{"compound": "TiMnRhGe", "space_group": "F4̄3m", "system": "+0.8% biaxial strain in the (001) plane", "method": "LAK", "volume [Å³ per atom]": 13.8}
{"compound": "wolframite nickel tungsten oxide", "method": "r²SCAN", "remark": "not the ground state; without LO-TO splitting", "highest zone-center phonon frequency [cm⁻¹]": 876, "experiment": "highest zone-centre phonon = 890 cm⁻¹ (wolframite, monoclinic P2/c, powder, Raman spectroscopy)"}
{"compound": "NaGeAs", "space_group": "R3m", "method": "PBEsol", "calculated band gap [eV]": 0.28}
{"compound": "copper chromium diselenide", "space_group": "R3m", "method": "v2-sregTM", "net magnetic moment [μB per atom]": 0.75}
{"compound": "Ag4InBi3Sb4", "space_group": "Pm", "method": "PBEsol", "bulk modulus [GPa]": 74}
{"compound": "K₃TaSeTe₃", "space_group": "R3m", "method": "MACE-MPA-0 (machine-learned potential)", "remark": "without LO-TO splitting", "highest zone-center phonon frequency [cm⁻¹]": 271}
{"compound": "Fe₃NiB₂", "space_group": "Fmm2", "method": "PBEsol", "remark": "without LO-TO splitting", "highest zone-center phonon frequency [cm⁻¹]": 562}
{"compound": "LaLuNb₂O₈", "space_group": "Cm", "system": "-2% biaxial strain in the (001) plane", "method": "r²SCAN", "lowest optical phonon at the zone centre (negative if imaginary) [cm⁻¹]": 73.58, "mean electronic relative permittivity": 4.831, "long-wavelength refractive index (mean over directions)": 2.198}
{"compound": "Sr2GeSe4", "space_group": "Ama2", "system": "-2.25% biaxial strain in the (001) plane", "method": "PBEsol", "volume [Å³ per atom]": 27.4, "experiment": "unstrained Sr2GeSe4 (Ama2): volume = 28.70 Å³/atom (diffraction)"}
{"compound": "MgNiPd₂", "space_group": "P4/mmm", "method": "rVV10", "remark": "doubtful", "density of states within about 0.2 eV of the Fermi level [states/eV per atom]": 0.802, "mean Fermi velocity [10⁵ m/s]": 3.107}
{"compound": "VAu", "space_group": "Pmma", "method": "HSE06", "remark": "without LO-TO splitting", "highest zone-center phonon frequency [cm⁻¹]": 239}
{"compound": "SrAu₄Sb", "space_group": "F4̄3m", "method": "AM05", "calculated band gap [eV]": 0.00}
{"compound": "Ta₂V₃Cr", "space_group": "R3̄m", "method": "PBEsol", "formation energy [eV per atom]": -0.16}
{"compound": "AgHgInS₃", "space_group": "Cm", "method": "HISS+SOC", "remark": "doubtful", "hole mass (harmonic mean over directions) [m_e]": 0.399}
{"compound": "BaMgZrSe₄", "space_group": "P4/nbm", "system": "+2.4% biaxial strain in the (001) plane", "method": "PET-OMat-S (machine-learned potential)", "volume [Å³ per atom]": 34.5}
{"compound": "Cd₆SeS₃Te₂", "space_group": "C2", "system": "+3.6% shear strain between [100] and [010]", "method": "PBEsol", "energy relative to the unstrained cell [meV/atom]": 2.403, "shear stress [GPa]": 0.759}
{"compound": "BaCaHf₂O₆", "space_group": "Imm2", "method": "MACE-MPA-0 (machine-learned potential)", "formation energy [eV per atom]": -3.50}
{"compound": "CrMnCoSi", "space_group": "F4̄3m", "method": "SevenNet-0 (machine-learned potential)", "bulk modulus [GPa]": 178}
{"compound": "CaTlSeCl", "space_group": "R3m", "method": "rVV10", "formation energy [eV per atom]": -1.63}
{"compound": "PGaSO₆", "space_group": "P312", "method": "r²SCAN", "lowest optical phonon at the zone centre (negative if imaginary) [cm⁻¹]": -431.6}
{"compound": "HfTiVSi₆", "space_group": "Cm", "method": "LDA", "remark": "doubtful: it includes the strain energy of another functional's geometry", "formation energy [eV per atom]": -0.41}
{"compound": "InGa2AlSb4", "space_group": "I-4", "method": "LDA", "volume [Å³ per atom]": 29.3}
{"compound": "PtHgF₆", "space_group": "R3̄", "method": "LDA", "volume [Å³ per atom]": 13.1}
{"compound": "Zr₂NbC₃", "space_group": "I4/mmm", "method": "PBEsol", "formation energy [eV per atom]": -0.83}
{"compound": "strontium tin oxide", "space_group": "Imma", "system": "+0.75% shear strain between [010] and [100]", "method": "r²SCAN", "mean distance to the nearest neighbour [Å]": 2.144, "shortest distance from Sr to its first shell of neighbours [Å]": 2.502, "longest distance from Sr to its first shell of neighbours [Å]": 2.642}
{"compound": "NiAuIn₄", "space_group": "P4/mmm", "method": "HSE06", "remark": "doubtful: it includes the strain energy of another functional's geometry", "formation energy [eV per atom]": -0.23}
{"compound": "HgSb₂S₂Cl₂", "space_group": "C2/m", "method": "HSE06", "calculated band gap [eV]": 1.49}
{"compound": "Ba₂TlInBr₅Cl", "space_group": "P1", "system": "on the lattice of Sr2TlInBr5Cl", "method": "PBEsol", "lowest optical phonon at the zone centre (negative if imaginary) [cm⁻¹]": 20.60, "mean electronic relative permittivity": 3.853, "long-wavelength refractive index (mean over directions)": 1.963}
{"compound": "AgInGa4Te3SSe4", "space_group": "Cm", "method": "evGW0@r2SCAN", "calculated band gap [eV]": 1.52}
{"compound": "Sr₂BrClI₂", "space_group": "Cm", "method": "rVV10", "remark": "doubtful: the cell and its end members may not have kept one structure", "energy of mixing from SrBrI and SrClI in the C2/m structure [meV/atom]": 18.94}
{"compound": "Sn₂Ge₄SeTe₅", "space_group": "P3m1", "method": "PBEsol", "lowest optical phonon at the zone centre (negative if imaginary) [cm⁻¹]": 32.61}
{"compound": "Cs₄AgAuPAs", "space_group": "Cm", "method": "r²SCAN", "remark": "doubtful", "static dielectric constant": 12.3}